Calculated properties

crystal & symmetry & system & functional & remark & result & lab value \\
\hline
titanium dioxide-II & Pbcn & ε_[010] = -1%, uniaxial & GGA-PBEsol & - & lattice constant a 4.561 Å; lattice constant b 5.443 Å; lattice constant c 4.894 Å; density 4.365 g/cm³; mean distance to the nearest neighbour 1.871 Å; shortest distance from O to its first shell of neighbours 1.871 Å & TiO2 (Pbcn): a = 4.531, b = 5.501, c = 4.906 Å (powder, on the paper's own axes); unstrained TiO2 (α-PbO2 type, Pbcn): density 4350 kg/m³ (theoretical density from unit cell) \\
trigonal PbSn5C6 & P3m1 & - & PBE+D3 & - & calculated band gap 0.36 eV & - \\
VMo4Si10 & I4/mmm & - & revTPSS & - & calculated band gap 0.00 eV & - \\
w-boron nitride & P63mc & under uniaxial strain of +3% in the [11-20] direction, other dimensions fixed & non-SCC DFTB (tight binding) & - & calculated band gap 8.10 eV & unstrained BN (hexagonal, P63/mmc): band gap 6.4 eV (approximate) \\
tetragonal TaPtGe & P4/nmm & at p = 2 GPa & LDA (VWN) & - & density of states within about 0.2 eV of the Fermi level 0.675 states/eV per atom & - \\
β-MnO2 & P42/mnm & - & LDA & not the ground state & net magnetic moment 0.60 μB per atom & - \\
HgCdS2 & Cm & - & GGA-PBE & - & density 5.916 g/cm³; mean distance to the nearest neighbour 2.574 Å; lattice constant a 15.57 Å; lattice constant b 4.221 Å; lattice constant c 10.02 Å; β of the conventional cell 105.3 ° & - \\
tetragonal Ca4P2O & I4/mmm & +1.5% equibiaxial strain in (110) & rev-vdW-DF2 & - & mean electron effective mass 0.27 electron masses & - \\
Si2GeSn & Pmm2 & +3% shear strain between [100] and [001] & GGA-PBEsol & - & mean distance to the nearest neighbour 2.440 Å; shortest distance from Ge to its first shell of neighbours 2.431 Å; longest distance from Ge to its first shell of neighbours 2.611 Å & - \\
trigonal Pb2FeSe2Te & P3m1 & - & GGA-PBEsol & - & lattice constant a 4.107 Å; lattice constant c 10.44 Å; density 8.230 g/cm³; mean distance to the nearest neighbour 2.852 Å & - \\
Sc8AlInN10 & R-3m & - & HSE & - & calculated band gap 1.18 eV & - \\
IrWO5 & Amm2 & +1.6% biaxial strain in the (001) plane, other dimensions held & GGA-PBE & - & calculated band gap 0.00 eV & - \\